DFT results

| formula | symmetry | case | method | remark | conduction band minimum below the vacuum level [eV] | experiment |
|---|---|---|---|---|---|---|
| coccinite (HgI2) | - | 2D sheet, 3 ML | PBE+D3(BJ) | - | 4.62 | - |
| cubic KBH4 | F-43m | (110) surface, 9.5 Å film | HSE06+D3(BJ) | - | 1.02 | - |
| Mg2SnSiN4 | I-4 | (100) surface, 4.7 Å film | DFT (PBE) | - | 3.68 | - |
| tetragonal CdCl2 | P-4m2 | 2D sheet, 2 ML | DFT-LDA | - | 4.42 | - |
| PtSTe | - | 2D sheet | optB88-vdW | doubtful | 5.64 | - |
| hexagonal CdS (11-20) surface | P63/mmc | thickness t = 7.6 Å | r2SCAN+D3(BJ) | - | 4.52 | CdS (P63mc): electron affinity 4.6 eV |
| wurtzite GaN (10-10) surface | P63mc | thickness t = 5.6 Å | DFT (PBE) | - | 3.91 | electron affinity 4.06 eV ((10-10) face, scanning tunnelling spectroscopy in vacuum) |
| cubic CsLiCrO4 (1 1 0) surface | F-43m | thickness t = 14.5 Å | PBE0 | doubtful | 3.41 | - |